Computed values

Crystal, Symmetry, System, Theory, Result, expt.
magnesium aluminum oxide spinel, -, -, DFT (PBEsol), enthalpy of formation -3.0 eV atom⁻¹, "formation enthalpy = -3.423 eV/atom (spinel, 298.15 K, equilibrium)"
InAs on −1%-strained AlGa₃Sb₄ (cation first), -, -, DFT (PBEsol), barrier layer strain (absolute value) 0.406 %, -
"ClV⁺ in strained 3C-SiC (ε = (+0.5, −0.5, +0.5)%)", -, -, ΔSCF r²SCAN with transition dipole from the orbitals, radiative lifetime 87.4 ns, -
zinc silicon arsenide, No. 160, -, r2SCAN meta-GGA, density 4.64 g/cm³; E_coh per atom 3.14 eV atom⁻¹; density of states at the Fermi energy 0.094 per eV per atom, "ZnSiAs2 (chalcopyrite, I-42d): density = 4.7 g/cm³"
NiSi2, Pnnm, "(010) surface, no spin", r2SCAN meta-GGA, surface energy per unit area 1.1 J/m², -
Ba₂PdAu, No. 225, pair: Au Pd, "PET-MAD, in a cluster expansion on structures that the potential relaxed and DFT didn't", critical temperature for disordering predicted by a machine-learned interatomic potential's cluster expansion 120 K; T for full site disorder (MLIP-based CE) 120 K; fraction of antisite defects at 1000 K (ML potential cluster expansion) 50 %; E_ord (MLIP-CE) 3 meV atom⁻¹, -
Cr3+-doped Cs₂NaInCl₆ compressed to 1 GPa, -, -, "embedded-cluster CASCI(3,5) on r²SCAN orbitals", position of the ²E level 1.723 eV; ⁴T_2g ← ⁴A_2g absorption maximum 1.384 eV; energy of the emitted photon 1.060 eV, -
K₂AgVSe₄, No. 70, -, r²SCAN+rVV10, atomic volume 28 A^3/atom, volume = 28.67 Å³/atom (diffraction)